crystal; symmetry; system; method; remark; result; measured
LiZn2AlO4; I-42m, #121; -; DFT (r2SCAN); -; harmonic mean of the directional hole effective masses 1.072 mₑ; -
AuZn5; P-62m, #189; at 7.5 GPa; DFT-PBEsol; -; density of states N(E) averaged over approximately EF ± 0.2 eV 0.158 states/eV per atom; -
BaZnO2; P3121; -2% uniaxial strain along [1-100]; DFT-PBEsol; -; "total energy per atom referenced to zero strain 1.789 meV atom⁻¹; σ (uniaxial, tension positive) -1.733 GPa"; -
NaFeI4; I-4, #82; -; PBEsol+U; -; maximum atom-resolved spin moment 3.825 μB; -
BaAsF; Cmcm, #63; -; hybrid DFT (HSE06); -; bulk modulus K 46 GPa; -
LaSc2S3; P-3m1, #164; -; PET-OMat-S (machine-learned potential); -; "c44 70.12 GPa; Poisson's ratio (Voigt–Reuss–Hill average) 0.285; longitudinal sound velocity vl (polycrystalline) 5.778 km/s; polycrystalline shear wave velocity 3.166 km/s; elastic-constant Debye temperature TD 386.3 K"; -
RbRhF6; R-3m; -; DFT-PBEsol; -; "density of states N(E) averaged over approximately EF ± 0.2 eV 0.897 states/eV per atom; spin polarization near the Fermi level -100 %; isotropic shear modulus μ (Hill approximation) 6.36 GPa; aggregate Young's modulus Y (VRH) 16.75 GPa; c11 27.76 GPa; c12 12.41 GPa"; -
MgHfPtZn; F-43m, #216; -1.5% biaxial strain in the (001) plane; DFT-PBEsol; without LO-TO splitting; highest phonon wavenumber at q = 0 (without LO–TO splitting) 280 cm⁻¹; -
ordered Sr2Si0.5Ge0.5O4; F222, #22; +1.5% shear strain between [100] and [001]; DFT (r2SCAN); -; theoretical electronic band gap 4.3 eV; -
GaAl4As4Sb; Imm2; -; DFT-PBEsol; -; "longitudinal sound velocity vl (polycrystalline) 5.305 km/s; polycrystalline shear wave velocity 2.997 km/s; elastic-constant Debye temperature TD 344.0 K"; -
ordered In0.5Ga0.5S0.5Se0.5; R3m, #160; -; r²SCAN0; -; theoretical Eg^dir 2.353 eV; -
Cd2PtAg; P4/mmm, #123; on the lattice of Mg2PtAg; LAK; -; "density of states N(E) averaged over approximately EF ± 0.2 eV 0.289 states/eV per atom; ⟨vF⟩ 10.80 10⁵ m/s"; -
In2S2BrI; Cm; -; HSE06+D3; -; theoretical Eg^dir 2.636 eV; -
ordered CuGa0.5Al0.5SeS; P1, #1; -; WC; -; ΔEf -0.6 eV/atom; -
CuBiOTe; P4/nmm, #129; +1.5% uniaxial strain along [100], other dimensions held; PET-MAD-S 1.6 (machine-learned potential); -; "total energy per atom referenced to zero strain 1.751 meV atom⁻¹; σ (uniaxial, tension positive) 1.842 GPa"; -
2H-GaP; -; at 0.5 GPa; DFT (r2SCAN); -; cell volume per atom 20 Å³ per atom; GaP (F-43m) at ambient pressure: volume = 20.24 Å³/atom (diffraction)
CaAl2B2O7; R32, #155; -; MACE-MPA-0 (machine-learned potential); without LO-TO splitting; highest phonon wavenumber at q = 0 (without LO–TO splitting) 1237 cm⁻¹; -
Ti4Si3C; Pm-3m, #221; -; PET-MAD-S 1.6 (machine-learned potential); -; bulk modulus K 146 GPa; -
RuO2; P42/mnm; +2% biaxial strain in the (110) plane; r²SCAN-L; -; density of states N(E) averaged over approximately EF ± 0.2 eV 0.570 states/eV per atom; -
ordered Mg0.5Zn0.5BeSe2; I-4, #82; -; DFT-PBEsol; -; cell volume per atom 20 Å³ per atom; -
GdIr2Ga2; I4/mmm, #139; +2% uniaxial strain along [001], other dimensions held; DFT (r2SCAN); without LO-TO splitting; highest phonon wavenumber at q = 0 (without LO–TO splitting) 250 cm⁻¹; -
V3Ni2; I4/mmm, #139; +2% uniaxial strain along [001]; PET-OMat-S (machine-learned potential); -; lowest ω_opt(Γ) (< 0 if imaginary) 108.8 cm⁻¹; -
AgRh4Ti5; P4/mmm, #123; -; DFT-PBEsol; -; bulk modulus K 183 GPa; -
InGa2BAs4; Cm, #8; -; HSEsol+SOC; -; harmonic mean of the directional hole effective masses 0.126 mₑ; -
ZrAuGe2; P4/mmm, #123; -; DFT (r2SCAN); -; theoretical electronic band gap 0.0 eV; -
PoCl; C2/m; -; r²SCAN+D3(BJ); without LO-TO splitting; highest phonon wavenumber at q = 0 (without LO–TO splitting) 256 cm⁻¹; -
Sr3Se2Te; P-3m1, #164; -; DFT-PBEsol; -; theoretical Eg^dir 2.216 eV; -
Ba2BiNbO6; C2/m, #12; -; AM05; -; theoretical electronic band gap 2.1 eV; Ba2BiNbO6 (double perovskite, R-3): band gap = 2.8 eV (film, 300 K, UV-vis-NIR absorption)
ordered InSe2.5S0.5; P1, #1; -; rVV10; -; CBM effective mass 0.32 mₑ; -
YNbN2; P6_3/mmc, #194; +4.5% biaxial strain in the (0001) plane; mBEEF; -; "total energy per atom referenced to zero strain 72.67 meV atom⁻¹; mean in-plane stress σ∥ (positive = tensile) 20.52 GPa"; -
La8AgAuAl2; I4/mmm, #139; -; AM05; -; density of states N(E) averaged over approximately EF ± 0.4 eV 1.075 states/eV per atom; -
ordered AuAlSe0.5S1.5; C2, #5; -; DFT-PBEsol; -; ΔEf -0.6 eV/atom; -